DFT results

According to BEEF-vdW, CoFeNi3 in #160 has a magnetic moment per atom of 1.2 μB/atom.
According to rev-vdW-DF2, I in #139 (remark: doubtful) has a c lattice constant of 7.302 Å.
According to r2SCAN meta-GGA, CO2 in P21/c (remark: without LO-TO splitting) has a maximum zone-center phonon frequency (no LO-TO splitting) of 1336 cm^-1. In experiments on CO2 (alpha-CO2 (cubic), Pa-3), the highest zone-centre phonon is 2344 cm⁻¹ (film, 65 K, infrared transmission spectroscopy).
According to r2SCAN meta-GGA, UBi in Fm-3m has a calculated VBM–CBM gap of 0.0 eV.
According to r2SCAN+rVV10, RuCo3Si8 in Cmmm has a N(E) within ~0.4 eV of EF of 0.383 states/eV per atom.
According to GGA-PBEsol, Hf6NiAs2 in P-62m has a crystallographic density Dx of 12.91 g cm⁻³, a nearest-neighbor distance averaged over all atoms of 2.698 Å, a unit cell dimension a of 7.355 Å, a c lattice constant of 3.512 Å and a first-shell ⟨d⟩ at the Hf site of 2.997 Å.
According to PBEsol+SOC, CCdHf2Mn in #123 has a calculated VBM–CBM gap of 0.0 eV.
According to HSE06 hybrid DFT, CoNi3 in P-6m2 has a spin polarization near the Fermi level of -56.77 % and a highest spin magnetic moment among all atomic sites of 2.145 Bohr magnetons. Experiment gives CoNi3 (alloy, Fm-3m) an ordered moment of 1.9 μB (for Co, neutron diffuse scattering).
At the SCAN level, CaGaPt2Si in #129 shows a volume per atom of 18 Å3/atom.
At the r2SCAN meta-GGA level, CsCl-type PbSe shows a mean Fermi speed of 4.293 10⁵ m/s.
At the GGA-PBEsol level, TaRuCoGa in F-43m shows a unit cell dimension a of 6.025 Å, a crystallographic density Dx of 12.47 g cm⁻³, a nearest-neighbor distance averaged over all atoms of 2.609 Å, a shortest bond length from Co to its first coordination sphere of 2.609 Å and a maximum distance from Co to its first-shell neighbors of 2.609 Å.
At the MS-B86bl level, CoNi6Pt2 in #12 (remark: doubtful: it includes the strain energy of another functional's geometry) shows an enthalpy of formation of -0.1 eV/atom.